Simulation summary

LDA predicts that Ba2SrCaTi4O12 [I4/mmm] has a conduction-band effective mass of 0.53 mₑ.
PBE+D3 predicts that B1 lithium chloride(110) surface (14.3 Å thin film) has an ionization potential of 6.8 eV.
HSE06@PBE predicts that a 2D sheet of 3R-molybdenum ditelluride (N = 3 layers) has a calculated Eg of 1.3 eV. In experiments on MoTe2 (2H, P63/mmc), the optical gap is 0.96 eV (few layers, film, 3 layers, 8 K, FTIR transmittance).
GGA-PBEsol predicts that Ni4GeSi3 [#146] has a DOS within ~0.4 eV of EF of 0.387 states/eV per atom.
LDA predicts that thortveitite-type indium disilicate(110) surface (10.3 Å thin film) has an electron affinity χ of 5.2 eV.
GFN1-xTB (tight binding) gives InGa5As2P4 [#1] a cell volume per atom of 23 A^3/atom.
GGA-PBEsol predicts that sederholmite (nickel selenide) has a DOS within ~0.2 eV of EF of 0.632 states/eV per atom and a Fermi-surface average of vF of 4.227 10⁵ m/s.
GGA-PBEsol gives FeNiCu(11-20) surface [#156] (3.7 Å thin film) a calculated Eg of 0.0 eV.
r2SCAN+rVV10 predicts that HfTiVN3(11-20) surface [#156] (6.1 Å thin film) (remark: doubtful) has a calculated Eg of 0.0 eV.
GGA-PBEsol predicts that a neutral hydrogen-site vacancy in rock-salt rubidium hydride (32-atom supercell, H-rich conditions) has a ΔEf of 0.9 eV.
GGA-PBEsol predicts that a (001)-oriented slab of FeB (iron monoboride) (thickness ~7 Å, Ga replacing the outermost B atoms) has a net spin moment of 0.6 Bohr magnetons per atom.
rSCAN gives CsMgF3 (cesium magnesium fluoride) [#221] a calculated widest DOS gap near the Fermi level EF of 7.987 eV and a calculated energy separation between the highest filled and lowest empty states of 7.987 eV.
revPBE predicts that CrB-type ZrNi(001) surface (8.1 Å thin film) (remark: doubtful: it includes the strain energy of another functional's geometry) has a surface energy σ of 2.0 J m-2.
r²SCAN predicts that the (001) surface of MgF2 [Pa-3] (4.9 Å film) has an ionization potential of 8.7 eV.
LDA gives a 2D sheet of Sb2S3 (antimony trisulfide) [#166] (1-layer-thick film) a cleaving energy of 0.3 J m-2.
LDA predicts that a neutral tungsten-site vacancy in TaWS3Se [#156] (periodic cell with 24 atoms) has a DOS within ~0.4 eV of EF of 0.611 states/eV per atom.